DFT results

crystal; space group; system; measured; functional; mean atomic volume [Å³/atom]
ordered Mg0.5Zn0.25Hg0.25Te; Pm, no. 6; -; -; PBEsol; 32.2
In3Al2GaN5P; Cm, no. 8; -; -; PBEsol; 14.4
Zn5In2S8; I-4m2; -0.8% uniaxial strain along [110]; -; r2SCAN; 21.5
IrCo6Ni5; Cmmm, no. 65; -; -; r2SCAN; 11.0
InZrN2; Imma, no. 74; -; -; MACE-MPA-0 (machine-learned potential); 12.8
LaAgSeSO8; P3m1, no. 156; (0001) plane strained biaxially by +1.2%; -; r2SCAN; 15.9
URuGa; P-62m, no. 189; uniaxial strain ∥ [0001]: +2.25%; -; PET-OMat-S (machine-learned potential); 18.2
corundum-type Mg4Ta2O9; P-3c1, no. 165; P = 3 GPa; Mg4Ta2O9 (P-3c1) at ambient pressure: volume 10.82 Å³/atom (diffraction); HSE06; 10.6
dimanganese phosphide; I4/mcm, no. 140; -; Mn2P (P-62m): volume 12.26 Å³/atom (diffraction); r2SCAN; 10.6
SrAlO3; Pm-3m, no. 221; -; -; r2SCAN; 10.9
2H-NbS2; P63/mmc; -1% uniaxial strain along [11-20]; -; rev-vdW-DF2; 18.7
Y6WS12; R-3, no. 148; (0001) plane strained biaxially by -2.4%; -; HSE06; 22.6